First-principles data

Compound; Space group; System; Theory; Remark; Calculated band gap [eV]; experiment
Sr2Al2Si2PN5; P1; -; DSH; -; 4.32; -
dilithium peroxide (LiO); C2/m; -; MGGAC; -; 3.71; LiO (P63/mmc): optical gap 3.0 eV (powder, 295 K, UV/Vis diffuse reflectance)
copper aluminum sulfide (CuAlS2); R-3m; -; RS-DDH; -; 2.77; CuAlS2 (I-42d): band gap 3.45 eV
Hf-Rh-Ga compound HfRh2Ga; Immm; -; AM05; -; 0.00; -
magnesium metaniobate (MgNb2O6); Amm2; -; HSE; -; 5.13; MgNb2O6 (Pbcn): optical gap 4.2 eV (single crystal, 15 K, optical absorption edge)
Al4TeSeS2; R3m; -; r²SCAN+D3(BJ); -; 0.86; -
zirconium vanadium boride (ZrVB4); Immm; -; HISS; -; 0.00; -
magnesium zinc oxide (MgZn5O6); P-3m1; -; B3LYP; -; 3.52; -
Na2PtO2; P-3m1; -; r²SCAN; -; 0.00; -
La-Zn-Sn compound LaZnSn2; P4/nmm; in the YZnSn2 lattice; r²SCAN-L; -; 0.00; -
copper mercury aluminum sulfide (CuHg2AlS4); I-42m; -; HSE; -; 1.51; -
AgGeP; R3m; -; GGA-PBEsol; -; 0.41; -
In3AlAs2Sb2; Pmm2; +1% uniaxial strain along [010]; GAM; -; 0.00; -
HgGeS; P3m1; +1.2% biaxial strain in the (0001) plane; SCAN; -; 0.65; -
cesium lead gallium chloride (CsPbGaCl6); P312; -; DFT-LDA; -; 3.12; -
AlBP2; P-4m2; -; PBEsol+D3; -; 0.67; -
CdSiN2; I-42d; -; mTASK; -; 2.78; -
lithium titanium telluride (LiTiTe2); P-3m1; -; DFT-LDA; -; 0.00; -
ScCu2Zn; Fm-3m; on the lattice of ScAu2Zn; HSE; -; 0.00; -
indium zinc zirconium nitride (In2ZnZrN4); Pm; -; SCAN+rVV10; -; 0.95; -
hafnium molybdenum sulfide (HfMoS4); Pm; -; HISS+SOC; doubtful; 0.34; -
barium nickel silver nitride (Ba2NiAgN); P4/mmm; -; optB88-vdW; -; 0.00; -
Rh-Ir compound Rh3Ir; Pm-3m; [001] axis strained uniaxially by +1.5%; GGA-PBEsol; -; 0.00; -
titanium tin sulfide (TiSnS4); P2221; -; ωB97X; -; 7.18; -
HP3-silicon(IV) sulfide; -; biaxially strained by +1.6% in the (100) plane, cell otherwise fixed; HSE; -; 4.32; -
anti-CdI2-type dititanium monoxide; -; [1-100] axis strained uniaxially by -2%; HISS; -; 0.00; -
hafnium telluride (Hf3Te2); I4/mmm; ε_biax = +0.75% in the (001) plane; HSE06+D3(BJ); -; 0.00; -
lead zinc sulfide (Pb2ZnS3); Immm; -; HSE; -; 0.64; -
Hf2Ti2CN3; P3m1; -; HISS; -; 0.00; -
cesium palladium fluoride (Cs2PdF6); P-3m1; 10 GPa; r²SCANh; -; 3.78; -
rhombohedral BFO; -; biaxially strained by -3% in the (0001) plane, cell otherwise fixed; GGA-PBEsol; -; 0.63; -
Ba2CdO3; Immm; -; mTASK; -; 3.32; -